Calculated properties

[DFT-PBE] ZrTaSi2 in Amm2: density = 8.052 g/cm³, mean distance to the nearest neighbour = 2.647 Å, lattice constant a = 7.634 Å, lattice constant b = 3.733 Å, lattice constant c = 4.752 Å, mean distance from the Zr site to its 12 nearest neighbours = 2.946 Å
[PBE+D3(BJ)] InB2As3 in P-6m2: density = 5.464 g/cm³, mean distance to the nearest neighbour = 2.172 Å, lattice constant a = 3.411 Å, lattice constant c = 21.79 Å, mean distance from the In site to its first shell of neighbours = 2.286 Å
[DFT-PBE] wurtzite cadmium telluride: density = 5.492 g/cm³, mean distance to the nearest neighbour = 2.866 Å, lattice constant a = 4.675 Å, lattice constant c = 7.666 Å, mean distance from the Te site to its 4 nearest neighbours = 2.867 Å [experiment: density = 5.9 g/cm³ (wurtzite, 300 K), a = 4.57, c = 7.47 Å]
[DFT (LDA)] RuNiGeSi in Pm: density = 8.394 g/cm³, mean distance to the nearest neighbour = 2.335 Å, lattice constant a = 5.605 Å, lattice constant b = 3.046 Å, lattice constant c = 6.036 Å, β of the conventional cell = 90.61 °
[DFT-PBE] sigma-phase Ta2Al: density = 12.55 g/cm³, mean distance to the nearest neighbour = 2.665 Å, lattice constant a = 9.934 Å, lattice constant c = 5.216 Å, mean distance from the Ta site to its first shell of neighbours = 2.993 Å [experiment: density = 12.774 g/cm³ (X-ray), a = 9.828, c = 5.232 Å (Nb2Al type)]
[DFT-PBEsol] La3Si7 in Cmmm: density = 4.821 g/cm³, mean distance to the nearest neighbour = 2.822 Å, lattice constant a = 4.020 Å, lattice constant b = 25.36 Å, lattice constant c = 4.145 Å, mean distance from the Si site to its first shell of neighbours = 2.927 Å
[DFT (r2SCAN)] SnZnSeTe in P4/mmm: density = 6.358 g/cm³, mean distance to the nearest neighbour = 2.894 Å, lattice constant a = 4.093 Å, lattice constant c = 6.090 Å, mean distance from the Zn site to its 6 nearest neighbours = 2.945 Å
[DFT (r2SCAN)] SbTaC2 in P63mc: density = 6.888 g/cm³, mean distance to the nearest neighbour = 2.101 Å, lattice constant a = 3.391 Å, lattice constant c = 15.82 Å, mean distance from the Ta site to its 4 nearest neighbours = 2.052 Å
[DFT-PBE] NiFe2Co in P-6m2: density = 8.405 g/cm³, mean distance to the nearest neighbour = 2.507 Å, lattice constant a = 2.507 Å, lattice constant c = 8.322 Å, mean distance from the Ni site to its 12 nearest neighbours = 2.516 Å
[DFT-PBEsol] skutterudite iron triantimonide: density = 7.560 g/cm³, mean distance to the nearest neighbour = 2.511 Å, lattice constant a = 9.045 Å, mean distance from the Fe site to its 6 nearest neighbours = 2.511 Å [experiment: a = 9.212 Å (skutterudite)]
[DFT-PBE] face-centered cubic cobalt: density = 9.003 g/cm³, mean distance to the nearest neighbour = 2.486 Å, lattice constant a = 3.516 Å, mean distance from the Co site to its 12 nearest neighbours = 2.486 Å [experiment: density = 8.8 g/cm³ (fcc, 298 K), a = 3.545 Å (fcc, bulk)]
[rev-vdW-DF2] SnSiPAs in R3m: density = 4.621 g/cm³, mean distance to the nearest neighbour = 2.406 Å, lattice constant a = 3.393 Å, lattice constant c = 27.33 Å, mean distance from the Sn site to its first shell of neighbours = 2.768 Å
[DFT-PBE] VMoP2 in P-6m2: density = 6.076 g/cm³, mean distance to the nearest neighbour = 2.426 Å, lattice constant a = 3.254 Å, lattice constant c = 12.45 Å, mean distance from the P site to its 6 nearest neighbours = 2.440 Å
[DFT-PBEsol] Pb3SeTe2 in P-6m2: density = 8.295 g/cm³, mean distance to the nearest neighbour = 3.153 Å, lattice constant a = 4.383 Å, lattice constant c = 11.50 Å, mean distance from the Pb site to its first shell of neighbours = 3.215 Å
[PBE+D3(BJ)] AuInO2 in P3m1: density = 8.662 g/cm³, mean distance to the nearest neighbour = 2.134 Å, lattice constant a = 3.470 Å, lattice constant c = 6.319 Å, mean distance from the In site to its 4 nearest neighbours = 2.115 Å
[DFT-PBEsol] ScInAlN3 in P3m1: density = 5.913 g/cm³, mean distance to the nearest neighbour = 2.171 Å, lattice constant a = 3.122 Å, lattice constant c = 7.612 Å, mean distance from the In site to its 6 nearest neighbours = 2.291 Å